Simulation summary

Rb3KC4O4 (No. 38) | WC | computed band gap Eg 2.15 eV
Na2BaSrB2O6 (No. 8) | r2SCAN | computed band gap Eg 4.38 eV
rock-salt ZrN (No. 225) | r2SCAN+SOC | computed band gap Eg 0.00 eV [measured: band gap = 0 eV (a metal, no gap)]
RbTlIn2I4 (No. 10) | PBEsol0+SOC | computed band gap Eg 2.66 eV
HRhS2 (No. 31), 2D sheet, N = 3 layers | HSE06+D3 (remark: doubtful: the k-points may have missed a band edge, or a crossing of bands) | computed band gap Eg 1.58 eV
InTe (No. 166), 2D sheet, N = 3 layers | optB86b-vdW | computed band gap Eg 0.64 eV [measured: InTe (P63/mmc): band gap = 2.1 eV (film, 1 layer, scanning tunnelling spectroscopy)]
Y3Cu2Zn4 (No. 12), (1 1 0) surface, 7.9 Å slab | HSE06 | computed band gap Eg 0.00 eV
KIrSe2 (No. 166) | HSE06 | computed band gap Eg 1.96 eV
Sc2Mn2Ga2C (No. 12), (0 1 0) surface, 8.2 Å slab | HSE06 | computed band gap Eg 0.00 eV
CaZr5N6 (No. 12), (0 1 0) surface, 9.7 Å slab | HISS | computed band gap Eg 0.00 eV
La3Co3Sb (P63/m), (0001) surface, 4.2 Å film | PBEsol+DMFT | computed band gap Eg 0.00 eV
Pb2SnSTe2 (No. 164), (11-20) surface, 8.8 Å slab | HSE06 | computed band gap Eg 1.24 eV
AgCu2Al (No. 99), (1 1 0) surface, 4.3 Å slab | r2SCAN | computed band gap Eg 0.00 eV
Mg6CuZn (No. 139), (1 0 0) surface, 8.8 Å slab | HISS | computed band gap Eg 0.00 eV
USSe (No. 62) | r2SCAN (remark: doubtful: so small a gap may close between the k-points) | computed band gap Eg 0.04 eV
In2Ga7BN10 (No. 1) | PBE0 | computed band gap Eg 3.09 eV